SrZnAl2As (P3m1, No. 156); MACE-MPA-0 (machine-learned potential); G_VRH: 8.71 GPa; Young's modulus (Voigt–Reuss–Hill average): 24.38 GPa; second-order elastic constant C11: 59.70 GPa; second-order elastic constant C12: 29.31 GPa; second-order elastic constant C13: 29.74 GPa; second-order elastic constant C33: 64.98 GPa
ordered Ta0.5Nb0.5N (P-6, No. 174), [11-20]–[1-100] shear strain: +2.25%; GGA-PBEsol; electronic density of states near the Fermi level (within about 0.4 eV): 0.129 states/eV per atom; E_strain: 2.800 meV atom⁻¹; tangential stress: 3.535 GPa
MgCd2HgSe4 (Pmm2, No. 25), uniaxially strained by -1.5% along [010]; HSE06@PBE; calculated band gap: 1.24 eV
palladium ditelluride (P-3m1, No. 164), (0001) plane strained biaxially by +2%, remaining dimensions unchanged; GGA-PBE (remark: without LO-TO splitting); top zone-centre optical mode: 165 cm⁻¹
Al4As3Sb (P3m1); PBE+D3; conduction-band effective mass: 0.14 m_0
LaTiO3 (P3m1); WC; magnetic moment per atom: 0.20 μ_B/atom; vs experiment: LaTiO3 (phase not stated): saturation moment per atom 0.0014 μB (4.2 K, weak ferromagnet)
Cu2Al2SbPCl2 (C2, No. 5), -0.8% equibiaxial strain in (100); GGA-PBE; E_strain: 0.897 meV atom⁻¹; direction-averaged in-plane stress σip (positive for tension): -0.635 GPa
orthorhombic silver aluminate, -1.2% equibiaxial strain in (010); HSE06@PBE; calculated band gap: 2.33 eV; vs experiment: unstrained AgAlO2 (Pna21): band gap 2.95 eV (powder)